DFT results

When Li2Mg3 [R-3m, No. 166] is calculated with r²SCAN, the heat of formation is 0.0 eV per atom.
We ran the study of a defect (r²SCAN, against HSE06's band edges, with one trapped carrier's self-interaction removed) on Cu substituting for Si (Cu_Si) in BeSiAsP [Cc, No. 9] and found that its defect formation energy for a midgap Fermi level, minimized over the allowed atomic chemical potentials is 1.95 eV.
When calcite-type SrCO3 is calculated with HSE06, the mean atomic volume is 14 Å³/atom. In the lab, SrCO3 (Pnma) shows a volume of 12.95 Å³/atom (diffraction).
We ran r²SCAN on Hf5TiC5 [C2/m, No. 12] and found that its mean atomic volume is 13 Å³/atom.
We ran HSE06 on GeMo4S8 [F-43m] and found that its calculated E_gap is 0.7 eV.
We ran r²SCAN on interstitial Fe in B20 NiSi [P213] (remark: for that concentration alone, with the framework broken) and found that its Fe binding energy (one added atom) is -1.67 eV.
We ran r²SCAN+rVV10 on the Sb(BF4)F4(010) surface [Cmcm, No. 63] and found that its EA (semi-local DFT) is 5.42 eV and its ionization potential (semilocal DFT) is 10.90 eV.
When Zn3SeS2 [Imm2, No. 44] is calculated with HSE06, the calculated E_gap is 2.9 eV.
We ran B3LYP on tetragonal BaWO4 and found that its calculated direct band gap is 6.65 eV, its density ρ is 6.08 g/cm^3 and its energy relative to competing phases is -156 meV per atom. In experiments on it, the density is 6.4 g/cm³ (tetragonal).
When the Li2Au4In3(001) surface [C2/m, No. 12] is calculated with the study of adsorption in BEEF-vdW (on RPBE's structures), the standard deviation of the hydrogen adsorption energy over the BEEF-vdW ensemble is 0.09 eV, the standard deviation of the chlorine adsorption energy over the BEEF-vdW ensemble is 0.12 eV and the σ_BEEF-vdW(ΔE_ads(H) − ΔE_ads(Cl)) is 0.15 eV.
When V2RuN [P6_3/mmc, No. 194] is calculated with r²SCAN, the K_0 is 289 GPa.
We ran r²SCAN on AgZnAl [Amm2, No. 38] and found that its density ρ is 7.08 g/cm^3, its energy relative to competing phases is 37 meV per atom, its atomization energy per atom is 2.65 eV per atom and its total DOS at the Fermi energy is 0.16 per eV per atom.
We ran r²SCAN on MoCr7 [R-3m, No. 166] (spin-restricted) and found that its heat of formation is 0.3 eV per atom.
When the Sc2GeTe4(100) surface [C2/m, No. 12] is calculated with r²SCAN (remark: may be polar), the surface formation energy is 0.4 J/m2.
When the IrAl2(112) surface [Pnma, No. 62] is calculated with r²SCAN, the electron work function is 4.3 eV.
When the (10-11) surface of Sc2IrO6 [P321] is calculated with r²SCAN (remark: may be polar), the surface formation energy is 1.4 J/m2.
We ran r²SCAN+rVV10 on BiSb3Te6 [R-3m, No. 166] and found that its vacuum-level shift from one side of a freestanding layer to the other is 0.00 eV.
We ran r²SCAN on the Mn interstitial (Mn_i) in Gd3Ga5O12 [Ia-3d, No. 230] (remark: with the framework broken) and found that its Mn binding energy (one added atom) is -4.52 eV.
When Ba2CoF6 [I4/mmm, No. 139] is calculated with r²SCAN, the density ρ is 5.51 g/cm^3, the energy relative to competing phases is 6 meV per atom and the atomization energy per atom is 5.11 eV per atom.
When Ta4Mo3Ir [Im-3m] is calculated with PBEsol, the elastic shear modulus is 113 GPa and the Young's modulus is 297 GPa.
When Ca2Ge7O16 [P-4b2, No. 117] is calculated with PBE0, the calculated E_gap is 5.8 eV. When it is measured, the optical gap is 5.5 eV (powder, diffuse reflectance).
When Cu2CdGeTe3Se [Cm, No. 8] is calculated with HSE06 with spin-orbit coupling where it matters, at 300 K, the HSE06 density-of-states hole mass m_dh is 0.42 m_e.
When Sc2Mg3Tl3 [P4/mmm, No. 123] is calculated with r²SCAN (remark: the magnetic order is undecided), the magnetic moment is 0.1 μB/atom.
We ran r²SCAN on an isolated Pt solute atom in Nb3B2 [P4/mbm, No. 127] and found that its ΔH_sol(Pt) is 0.07 eV, its enthalpy of solution of Pt at saturation is 1.41 eV and its relaxation volume of the Pt solute is -2.7 Å^3.
We ran r²SCAN on Ti4WC5 [C2/m] and found that its K_0 is 290 GPa.
We ran r²SCAN on Fe2MnAl [I4/mmm, No. 139] and found that its energy gain of noncollinear order over the lowest collinear state is 42.1 meV per magnetic atom, its stabilisation energy of non-collinear magnetic order at fixed crystal structure is 39.8 meV per magnetic atom, its stabilisation energy of non-coplanar magnetic order with respect to the lowest-energy planar or collinear order is 0.0 meV per magnetic atom, its energy lowering from the trial's own spin structure to the most stable one found, whether collinear or non-collinear is 42.1 meV per magnetic atom, its angle between the closest noncollinear magnetic moments is 60 ° and its net moment per magnetic atom from an unconstrained noncollinear calculation is 0.00 μ_B.
We ran r²SCANh on LuY3Bi8Ta4O28 [P2/m] and found that its mean atomic volume is 14 Å³/atom.
We ran r²SCAN+rVV10, against HSE06's band edges on Li substituting for Mg (Li_Mg) in ordered Mg0.25Cd0.75S [P-43m, No. 215] and found that its defect donor level below the conduction band edge is 2.36 eV, its acceptor energy level E_A measured from the top of the valence band is 0.50 eV and its deepest defect energy level (above the VBM or below the CBM, whichever is closer) is 0.50 eV.
We ran r²SCAN+U on VWO4 [Pbcn, No. 60] and found that its density ρ is 7.79 g/cm^3, its energy relative to competing phases is 51 meV per atom and its total DOS at the Fermi energy is 0.06 per eV per atom.
When Ca2Cu17 [R-3m, No. 166] is calculated with r²SCAN, the density ρ is 7.50 g/cm^3, the energy relative to competing phases is 12 meV per atom, the atomization energy per atom is 3.76 eV per atom and the total DOS at the Fermi energy is 0.31 per eV per atom.
We ran r²SCAN on LaRh2Sn [P6_3/mmc, No. 194] and found that its density ρ is 9.10 g/cm^3, its energy relative to competing phases is 39 meV per atom, its atomization energy per atom is 5.28 eV per atom and its total DOS at the Fermi energy is 0.56 per eV per atom.
When the wurtzite ZnO(11-20) surface [P6_3mc, No. 186] (slab: large) is calculated with the study of adsorption in HSE06+D4 (starting from r²SCAN's structures) (remark: at this coverage), the adsorption energy of hydrogen from HSE06 with the D4 dispersion correction is 0.545 eV.